DFT results

## Cs2KHoCl6 in Fm-3m
DFT (PBEsol) results
net magnetization: 0.4 μB per atom

## trigonal Ge5Si2C in P3m1, (0001) biaxial strain, ε = -1%
PET-OMat-S (machine-learned potential) results
V/N: 20 Å^3/atom

## orthorhombic HfTiNbN3 in Imm2
SCAN results
remark: doubtful: it includes the strain energy of another functional's geometry
E_form: -1.6 eV per atom

## orthorhombic Pb3HfNb2O9 in Cmmm, (100) biaxial strain, ε = -1%
DFT (PBE) results
N(E) within ~0.4 eV of E_F: 0.287 states/eV per atom

## In5AlP4As2 in P3m1, -2% biaxial strain in the (0001) plane
DFT (r2SCAN) results
out-of-plane strain normal to (0001): 1.031 %

## orthorhombic calcium iodide (CaI2) in Pnnm, +0.8% [010] uniaxial strain
HSE06@PBE results
calculated lowest direct bandgap: 4.600 eV

## Cr in Im-3m
DFT (r2SCAN) results
V/N: 11 Å^3/atom
observed: volume = 11.99 Å³/atom (diffraction)

## trigonal ZrSi7C8 in P3m1
DFT (PBE) results
ρ_calc: 3.551 g/cc
average nearest-neighbor distance: 1.921 angstrom
cell length a: 3.146 angstrom
length of lattice vector c: 20.95 angstrom
average Zr-site bond length (4 nearest neighbors): 2.128 angstrom

## molybdenum dioxide (MoO2), two-dimensional structure
DFT (PBEsol) results
ionization potential: 6.7 eV

## cubic AgIn5S8, (001) biaxial strain, ε = +1%
DFT (PBEsol) results
ρ_calc: 4.918 g/cc
average nearest-neighbor distance: 2.512 angstrom
minimum first-shell distance around S: 2.468 angstrom
maximum first-shell bond length around sulfur: 2.695 angstrom
out-of-plane strain normal to (001): -1.502 %
observed: unstrained Ag0.5In2.5S4 (alloy, spinel, Fd-3m): density = 4.92 g/cm³ (X-ray density)

## MnCdZn2O4 in Pm, on the lattice of MgCdZn2O4
DFT (PBE) results
N(E) within ~0.2 eV of E_F: 0.121 states/eV per atom
spin polarization near E_F: 73.20 %
maximum local spin moment: 4.233 μB

## orthorhombic KFeHf2O6 in Amm2
hybrid DFT (HSE06) results
remark: not the ground state
calculated band gap: 2.6 eV

## fluorite-type silica
MACE-MPA-0+D3(BJ) (machine-learned potential) results
relative total energy (P3221 phase taken as zero): 1052 meV per atom

## rhombohedral NaYbS2 in R-3m, +1% [0001] uniaxial strain
DFT (r2SCAN) results
remark: 4f levels left out
energy relative to the unstrained structure: 0.481 meV per atom
axial stress under uniaxial loading (tensile positive): 0.692 GPa

## Y2ScAlN4 in R-3m
PBE0 results
calculated lowest direct bandgap: 2.953 eV

## tetragonal ErFeNiSi2 in I-4m2
MACE-MPA-0 (machine-learned potential) results
lowest zone-centre optic mode frequency (negative when imaginary): 123.8 cm⁻¹

## CaAl2Si2-type BaMg2As2 in P-3m1
DFT (PBE) results
remark: without LO-TO splitting
maximum zone-center phonon frequency (no LO-TO splitting): 263 cm⁻¹

## tetragonal Cs2Sn2Cl3Br3 in P4mm, (110) biaxial strain, ε_∥ = +1.6%, ε_⊥ = 0
DFT-LDA results
harmonic average of the effective mass of holes over crystal directions: 0.191 mₑ

## μ-Nb6Co7, (0001) biaxial strain, ε = +3%
DFT (PBEsol) results
V/N: 14 Å^3/atom

## GeSiS4 in I-4, +3.6% uniaxial strain along [110]
WC results
remark: doubtful
harmonic average of the effective mass of holes over crystal directions: 1.155 mₑ

## orthorhombic copper disulfide (CuS2) in Pnnm, +0.5% [100] uniaxial strain
DFT (PBE) results
V/N: 17 Å^3/atom
observed: unstrained CuS2 (P21): volume = 15.46 Å³/atom (293 K, diffraction)

## trigonal Pb2CGe in P3m1
DFT (PBE) results
remark: without LO-TO splitting
maximum zone-center phonon frequency (no LO-TO splitting): 418 cm⁻¹

## CdHgTe2 in P3m1, +1.8% shear strain between [11-20] and [1-100]
DFT (PBEsol) results
remark: doubtful: the gap is so narrow that the bands may be crossed or inverted
calculated lowest direct bandgap: 0.024 eV

## ruthenium (Ru), (0001) biaxial strain, ε_∥ = +2.25%, ε_⊥ = 0
rev-vdW-DF2 results
lowest zone-centre optic mode frequency (negative when imaginary): 185.0 cm⁻¹